Computed values

rhombohedral CdAlSbSe in R3m, #160, (0001)-plane biaxial strain: -3%, cell clamped out of plane; optB88-vdW; energy difference ΔE with respect to the unstrained lattice: 19.77 meV/atom; direction-averaged in-plane stress σ_ip (positive for tension): -3.767 GPa
monoclinic La2Hf2O7 in C2/m, #12; r²SCAN (remark: without LO-TO splitting); top zone-centre optical mode: 811 cm^-1; vs measured: La2Hf2O7 (pyrochlore, Fd-3m): highest zone-centre phonon = 755 cm⁻¹ (powder, highest Raman-active mode, F2g, Raman spectroscopy)
cubic MgVFe4 in F-43m, #216; r²SCAN (remark: doubtful); calculated VBM–CBM gap: 0.00 eV
CTe2 in Pa-3, at 6 GPa; r2SCAN+D3(BJ); a-axis length: 6.798 Å; mass density: 5.650 g/cm³; avg. NN distance r_NN: 1.901 Å; min. Te–1NN distance: 1.901 Å; largest Te–ligand distance in the first coordination shell: 1.901 Å; volume strain ε_V: -27.36 %
trigonal Li2SrTe2 in P-3m1, #164; GGA-PBEsol; Debye characteristic temperature from elastic data: 232.0 K
In3Ga3Sb2As2P2 in Cm; HSE06; hole effective mass (harmonic mean over directions): 0.132 m₀; mixing energy relative to In3Ga3Sb2P4 and In3Ga3Sb2As4 in the Cm structure: -2.490 meV/atom
tetragonal Cu2GaAlSe4 in I-42m, #121; GGA-PBEsol; volume per atom: 21.4 Å³ per atom
orthorhombic AtCl3 in Cmc21, #36, [100]–[001] shear strain: +3.6%; r2SCAN+rVV10; energy difference ΔE with respect to the unstrained lattice: 0.609 meV/atom; shear stress: 0.176 GPa
2H-VSe2; BEEF-vdW; net magnetic moment μ: 0.33 μB per atom
triclinic Ge3Se4O2 in P1, #1, (010) in-plane biaxial strain of +1.2%; HSE06; calculated smallest direct gap: 2.404 eV
rhombohedral ordered InAs0.75Sb0.25 in R3m, #160; PET-OMat-S (machine-learned potential); volume per atom: 31.4 Å³ per atom
Cd2ZnTe3 in P3m1, +1% biaxial strain in the (0001) plane; HSE06; ε_zz (z normal to the (0001) plane): -0.698 %
monoclinic ordered GeS1.5Te0.5 in Pm, #6; HSE06+D3(BJ); heat of formation: -0.24 eV/atom
cubic Cr2MoFe in Fm-3m, #225, fixed V2MoFe cell; GGA-PBEsol; lowest optical phonon frequency at Γ (imaginary shown as negative): 166.6 cm^-1
tetragonal Mg2SnSiP4 in I-4, #82; rVV10; volume per atom: 23.4 Å³ per atom
rhombohedral CdAlPSe in R3m, #160; LDA; heat of formation: -0.53 eV/atom
LiBeZrAu in F-43m; r2SCANh; calculated smallest direct gap: 1.532 eV
orthorhombic Sr2AgZn in Amm2, #38; PET-OMAD-S (machine-learned potential) (remark: without LO-TO splitting); top zone-centre optical mode: 137 cm^-1
Cd2HgZnSe3S in Pmm2; BEEF-vdW; volume per atom: 28.0 Å³ per atom
orthorhombic InGaTe5 in Cmc21, #36; r2SCAN+D3(BJ); mass density: 5.727 g/cm³; avg. NN distance r_NN: 2.720 Å; a-axis length: 4.241 Å; unit-cell parameter b: 16.46 Å; c lattice constant: 13.66 Å; mean interatomic distance between indium and its 4 nearest neighbouring atoms: 2.814 Å
BaAuAgSnGe in C2; HSE06; volume per atom: 24.8 Å³ per atom
Al2Si2AsP in Cm; GGA-PBEsol; K_0: 82 GPa
monoclinic BaSr3Li3AgAs4 in Cm, #8; r²SCAN (remark: doubtful); conduction-band effective mass: 0.42 m₀
orthorhombic V2Ni2PtPd in Pmm2, #25, (100) in-plane biaxial strain of -1.5%; r²SCAN; lowest optical phonon frequency at Γ (imaginary shown as negative): 78.75 cm^-1
Cu2SiS3 in Cmc21, +0.75% biaxial strain in the (010) plane; r2SCAN-L; energy difference ΔE with respect to the unstrained lattice: 0.831 meV/atom; direction-averaged in-plane stress σ_ip (positive for tension): 1.099 GPa
tetragonal HfTiMnIr in P4mm, #99; LDA; near-Fermi-level density of states (DOS, window half-width ≈ 0.2 eV): 0.235 states/eV per atom; Fermi velocity averaged over the Fermi surface: 4.096 10⁵ m/s
orthorhombic V2Co3Ni in Cmmm, #65; LDA; volume per atom: 10.5 Å³ per atom
RbNiPF6 in P3; r²SCAN; lowest optical phonon frequency at Γ (imaginary shown as negative): 51.98 cm^-1
PbV2O6 in C2/m; GGA-PBEsol; heat of formation: -2.15 eV/atom; vs measured: PbV2O6 (Pnma): formation enthalpy = -1842 kJ/mol (room-temperature solution calorimetry)
tetragonal Co2NiRu5 in I4/mmm, #139; GGA-PBEsol; net magnetic moment μ: 0.14 μB per atom
monoclinic NiP2O6 in C2/m, #12; HSE06; heat of formation: -1.99 eV/atom
orthorhombic Al5PAsSb3 in Imm2, #44, at p = 3 GPa; r²SCAN; lowest optical phonon frequency at Γ (imaginary shown as negative): 55.92 cm^-1